orthorhombic potassium manganese oxide K2MnO3 in Imma was studied in r2SCAN+U, where its magnetization M equals 0.0 μB per atom.

Within HSE, tetragonal cesium potassium arsenide Cs2KAs in P4/nmm is found to have a computed direct band gap of 1.64 eV.

Within r2SCAN+U, kutnohorite CaMnC2O6 is found to have a crystal density of 3.18 g/cm³ and an energy above the convex hull of competing phases of -1 meV per atom. Measurements on it find a density of 3.12 g/cm³ (kutnahorite, dolomite type, specific gravity).

Within r2SCAN+rVV10, monoclinic cesium gallium antimonide Cs6GaSb3 in P2_1/m is found to have an enthalpy of formation of -0.6 eV atom⁻¹.

triclinic calcium gold fluoride CaAuF7 in P-1 was studied in r²SCAN, where its computed band gap equals 2.4 eV.

Within r2SCAN+rVV10, Mg5TeO6(TeO3)2 in R3 is found to have a crystal density of 4.65 g/cm³, an energy above the convex hull of competing phases of 76 meV per atom and a cohesive energy (E_coh) of 4.64 eV atom⁻¹.

hexagonal Ti3PbBi2 intermetallic in P-6m2 was studied in r²SCAN, where its crystal density equals 9.06 g/cm³, its cohesive energy (E_coh) equals 3.78 eV atom⁻¹ and its D(EF) equals 0.761 per eV per atom.

Within GGA-PBE, hexagonal lanthanum zinc phosphide LaZn3P3 in P6_3/mmc is found to have a crystal density of 4.89 g/cm³, an energy above the convex hull of competing phases of -39 meV per atom and a cohesive energy (E_coh) of 3.21 eV atom⁻¹.

Within r2SCAN+U, Ac2CuFeO6 in R-3 is found to have a computed band gap of 0.4 eV.

Within PBEsol, of the electrons alone, at long wavelengths, orthorhombic calcium lutetium oxide CaLu2O4 in Cmcm is found to have a real part of the refractive index of 2.087 and a birefringence of 0.120.

NaVF6 in Fm-3m was studied in r2SCAN+U, where its cell volume per atom equals 17 Å³/atom.

monoclinic thallium iron fluoride TlFeF4 in P2_1/m was studied in r2SCAN+U, where its magnetization M equals 0.0 μB per atom.

Within GGA-PBE, hexagonal YCuIn intermetallic in P-62m is found to have a cell volume per atom of 21 Å³/atom.

Within r2SCAN+rVV10, orthorhombic AlCu2BS4 in P222_1 (non-spin-polarized) is found to have a crystal density of 3.80 g/cm³ and a cohesive energy (E_coh) of 4.52 eV atom⁻¹.

triclinic AgHgSe2O8 in P-1 was studied in r²SCAN, where its largest atomic magnetic moment equals 0.44 Bohr magnetons, its magnetization equals 0.00 T and its energy change from FM to the most stable non-FM ordering equals -55.1 meV per magnetic atom.

K3CrS2F4 in P-1 was studied in r2SCAN+rVV10, where its largest atomic magnetic moment equals 2.41 Bohr magnetons, its magnetization equals 0.00 T and its energy change from FM to the most stable non-FM ordering equals -6 meV per magnetic atom.

monoclinic Hf3Lu4N4S6 in Pm was studied in GGA-PBEsol, where its cell volume per atom equals 18 Å³/atom.

tetragonal nickel rhodium arsenide NiRh3As2 in P-4m2 was studied in GGA-PBE, where its crystal density equals 10.07 g/cm³, its energy above the convex hull of competing phases equals 58 meV per atom, its cohesive energy (E_coh) equals 5.01 eV atom⁻¹ and its D(EF) equals 0.50 per eV per atom.

cubic cesium gold oxide Cs3AuO in Pm-3m was studied in r²SCAN, where its cell volume per atom equals 39 Å³/atom. As measured, Cs3AuO (P63/mmc) has a volume of 37.49 Å³/atom (diffraction).

Within HSE, cubic sodium magnesium fluoride Na6MgF8 in Fm-3m is found to have a computed direct band gap of 8.74 eV.

Within GGA-PBE, orthorhombic V3AsN in Cmcm is found to have a magnetization M of 0.0 μB per atom.

Within GGA-PBE, tetragonal tin sulfide SnS in P4/nmm is found to have a crystal density of 4.57 g/cm³, an energy above the convex hull of competing phases of 123 meV per atom and a cohesive energy (E_coh) of 3.45 eV atom⁻¹. As measured, SnS (Pnma) has a density of 5.08 g/cm³ (288 to 298 K) and a cohesive energy of 682 kJ/mol (heats of formation).

Within G0W0 from r2SCAN, YTh2SiN5 in P4/ncc (gap: G0W0, wavelength: 589, thickness: 500) is found to have a computed G0W0 band gap used for the scissor correction of the spectrum of 2.99 eV.

tetragonal AcOI in P4/nmm was studied in HSE, where its computed band gap equals 4.8 eV.

monoclinic Na2SbBr5 in C2 was studied in HSE, where its computed direct band gap equals 2.03 eV.

Within r2SCAN+rVV10, monoclinic cerium actinium fluoride CeAcF6 in P2_1/m is found to have a computed direct band gap of 1.07 eV.

Within r²SCAN, NaCaP in P4/nmm is found to have an enthalpy of formation of -1.0 eV atom⁻¹.

rhombohedral Ge4P3H7 in R3 was studied in HSE06 with spin-orbit coupling, where its ΔEg (smallest vertical gap minus band gap, HSE06 with SOC) equals 0.24 eV and its HSE06 energy gap without minus with spin-orbit interaction equals 0.04 eV.

Si2I3Br2 in P-1 was studied in r2SCAN+D4, where its computed band gap equals 2.6 eV.

Ca3La3Au8 in R3 was studied in r²SCAN, where its enthalpy of formation equals -0.9 eV atom⁻¹.

Within r2SCAN+rVV10, Ca2CuZn2P3 in P3m1 is found to have an enthalpy of formation of -0.9 eV atom⁻¹.

monoclinic cobalt chromium fluoride CoCrF5 in C2/c was studied in r2SCAN+U, where its enthalpy of formation equals -2.7 eV atom⁻¹.